Task: estimate the PET-OMAD-S (machine-learned potential) result for MgZn5Se6 [Pmm2] (remark: without LO-TO splitting).
Answer: highest zone-center phonon frequency 300 cm⁻¹

In experiments on unstrained SrTiO3 (cubic perovskite, Pm-3m), the highest zone-centre phonon is 546 cm⁻¹ (earlier experimental reports).
Task: estimate the rigid-ion Morse (force field) result for tetragonal SrTiO3 (biaxial ε∥ = +1.5%, (001) plane) (remark: doubtful: this method may have relaxed the cell to another structure than the given one; without LO-TO splitting).
Answer: highest zone-center phonon frequency 695 cm⁻¹

Task: estimate the MACE-MPA-0 (machine-learned potential) result for HfZrVN3 [P-3m1] (remark: without LO-TO splitting).
Answer: highest zone-center phonon frequency 460 cm⁻¹

Task: estimate the DFT-r2SCAN result for SrIn2As2 [P63/mmc] (-1.2% uniaxial strain along [11-20]) (remark: without LO-TO splitting).
Answer: highest zone-center phonon frequency 211 cm⁻¹

Q: What does PBE+D3(BJ) give for a two-dimensional crystal of In2TeSe (isotropic in-plane strain of +2%) (remark: without LO-TO splitting)?
A: The highest zone-center phonon frequency is 209 cm⁻¹.

In experiments on C (Fd-3m), the highest zone-centre phonon is 1332 cm⁻¹ (diamond, single crystal, T2g, Raman).
Q: What does DFT-PBE give for C [Fd-3m] (remark: without LO-TO splitting)?
A: The highest zone-center phonon frequency is 1301 cm⁻¹.

Task: estimate the DFT-PBEsol result for WMo2 [P-3m1] (+1.2% [0001] uniaxial strain) (remark: without LO-TO splitting).
Answer: highest zone-center phonon frequency 241 cm⁻¹

Task: estimate the MACE-MPA-0 (machine-learned potential) result for GaAl3O6 [R3] (remark: without LO-TO splitting).
Answer: highest zone-center phonon frequency 708 cm⁻¹

Q: What does DFT-PBEsol give for BaSrZr2O6 [Pmm2] (remark: without LO-TO splitting)?
A: The highest zone-center phonon frequency is 752 cm⁻¹.

In the lab, unstrained LuH2 (Fm-3m) shows a highest zone-centre phonon of 1200 cm⁻¹ (powder, Raman spectroscopy).
Task: estimate the PET-OMat-S (machine-learned potential) result for fluorite-type LuH2 [Fm-3m] (-3% (001) biaxial strain, out-of-plane dimension fixed) (remark: without LO-TO splitting).
Answer: highest zone-center phonon frequency 1264 cm⁻¹

Q: What does DFT-PBE give for Al2Cu [P-3m1] (+4.5% (11-20) biaxial strain, out-of-plane dimension fixed) (remark: without LO-TO splitting)?
A: The highest zone-center phonon frequency is 274 cm⁻¹.

Q: What does DFT-PBEsol give for MgCu2-type SrAl2 [Fd-3m] (remark: without LO-TO splitting)?
A: The highest zone-center phonon frequency is 303 cm⁻¹.

Q: What does DFT-PBEsol give for Ge3Si [R3m] (biaxial ε∥ = -0.75%, (0001) plane) (remark: without LO-TO splitting)?
A: The highest zone-center phonon frequency is 398 cm⁻¹.

Q: What does PET-OMAD-S (machine-learned potential) give for SnSi4C5 [I-4m2] (remark: without LO-TO splitting)?
A: The highest zone-center phonon frequency is 857 cm⁻¹.

Experiment gives SiO2 (P41212) a highest zone-centre phonon of 1196 cm⁻¹ (powder, infrared spectroscopy).
Q: What does DFT-PBEsol give for alpha-cristobalite SiO2 [P41212] (remark: without LO-TO splitting)?
A: The highest zone-center phonon frequency is 1184 cm⁻¹.

Q: What does DFT-r2SCAN give for WO3 [P-421m] (remark: without LO-TO splitting)?
A: The highest zone-center phonon frequency is 1058 cm⁻¹.